First-principles data

| Formula | Space group | System | Functional | Remark | Result | measured |
|---|---|---|---|---|---|---|
| PdGe | P63/mmc, #194 | - | AM05 | doubtful: it includes the strain energy of another functional's geometry | E_form -0.38 eV/atom | - |
| CuPtCo2O4 | P2/m, #10 | - | PBEsol | - | E_form -0.93 eV/atom | - |
| LiCd2GaS4 | I-4, #82 | +4.5% biaxial strain parallel to (001), zero out-of-plane strain | GLLB-SC | - | hole eff. mass (directional harmonic avg.) 0.771 m₀ | - |
| BaV4O6 | P4/mmm, #123 | - | HSE06 | doubtful: it includes the strain energy of another functional's geometry | E_form -2.49 eV/atom | - |
| TaAg5 | C2/m, #12 | - | HSE06 | - | computed Eg 0.00 eV | - |
| C14H8Se2 | P21/c, #14 | - | rVV10 | - | electron effective mass 2.11 m₀ | - |
| FeNi | R-3m | - | PBEsol | - | DOS within ~0.2 eV of EF 0.918 states/eV per atom; average band velocity magnitude at EF 3.448 10⁵ m/s; near-EF spin polarization -44.26 %; maximum spin magnetic moment on a single atom 2.379 Bohr magnetons; MAE per atom (> 0 for easy axis) 0.119 meV per atom; magnetocrystalline anisotropy energy density (positive for an easy axis) 1.782 MJ/m³ | Fe0.5Ni0.5 (alloy, Fm-3m): ordered moment = 2.54 μB (single crystal, for Fe, 300 K, disordered, neutron scattering); FeNi (L1_0, P4/mmm): magnetic anisotropy constant = 1.3 MJ/m³ (uniaxial Ku, partially ordered, order parameter 0.4) |
| AsNO | I212121, #24 | in the unit cell of PNO | HSE06 | - | computed Eg 4.34 eV | - |
| Co4LiIn3 | P4/mmm | - | PET-OMat-S (machine-learned potential) | - | V/N 14.4 A^3/atom | - |
| Si7Ge2Sn5 | R3m, #160 | at a pressure of 4 GPa | HSE06 | - | computed min. direct gap 0.538 eV | - |
| ScAs | P63/mmc | on the lattice of ScSb | LDA | - | computed Eg 0.00 eV | unstrained ScAs (Fm-3m): band gap = 0 eV (metallic, no gap) |
| Na2AuGaF6 | C2/m, #12 | +0.5% (100) biaxial strain | HSE06 | - | computed min. direct gap 4.728 eV; strain energy Es -0.033 meV per atom; mean in-plane stress σ∥ (positive = tensile) 0.242 GPa | - |
| Zn2SeO | P-4m2 | - | LDA | - | lowest zone-center optical phonon frequency (negative if imaginary) 36.63 cm^-1 | - |
| EuAuTeF | P4/nmm | - | PBEsol | - | c13 55.23 GPa; c33 61.78 GPa; c44 10.13 GPa; maximum spin magnetic moment on a single atom 6.736 Bohr magnetons; Poisson's ratio νH in the Hill approximation 0.398; longitudinal acoustic velocity (polycrystalline average) 2.852 km s⁻¹ | - |
| Ag2Al2S3Te | C2 | +0.8% uniaxial strain along [001] | MS-PBEl | doubtful | hole eff. mass (directional harmonic avg.) 1.328 m₀ | - |
| CaRuFeP2 | I-4m2 | on the lattice of SrRuFeP2 | WC | - | DOS within ~0.2 eV of EF 0.495 states/eV per atom | - |